At the DFT-PBEsol level, neutral interstitial copper (Cu_i) in Al4In2P5Sb (space group P3m1) (36-atom cell) (remark: doubtful) shows a calculated HOMO-LUMO energy gap ΔEHL of 0.000 eV.
At the HSEsol level, the (010) surface of Rb2Au2SeTe (space group Amm2) (14.0 Å film) (remark: doubtful: the cells may differ in a second way, such as a distortion that only some of them made, so their differences needn't come from the stated change) shows a calculated min. direct gap of 2.506 eV.
According to TM, iron substituting for copper (Fe_Cu) in wurtzite-stannite CdCu2SiS4 (1 in 8) has a calculated HOMO-LUMO energy gap ΔEHL of 0.375 eV.
According to v2-sregTM, a neutral nickel vacancy defect (Vac_Ni) in CuNiRu (space group P3m1) (27-atom cell) has an electronic DOS in a window of about ±0.4 eV centered on the Fermi energy of 1.194 states/eV per atom.
According to DFT-HSE06, tellurium substituting for antimony (Te_Sb) in Ga4InAs4Sb (space group Imm2) (1 in 5) (remark: doubtful) has a substitutional energy of 0.49 eV.
According to DFT-r2SCAN, a (001)-oriented surface of NdSbTe (space group P4/nmm) (9.2 Å film) (remark: doubtful) has an electronic DOS in a window of about ±0.2 eV centered on the Fermi energy of 0.175 states/eV per atom and a spin polarization ratio near the Fermi energy of 32.58 %.
At the DFT-r2SCAN level, V4Co3CaO12 (space group Im-3) shows a cell length a of 7.313 Å. In experiments on it, a = 7.343 Å.
According to PET-MAD-S 1.6 (machine-learned potential), the (100) surface of RbLiSe (space group P4/nmm) (20.5 Å film) has an E_surf of 0.39 J m-2.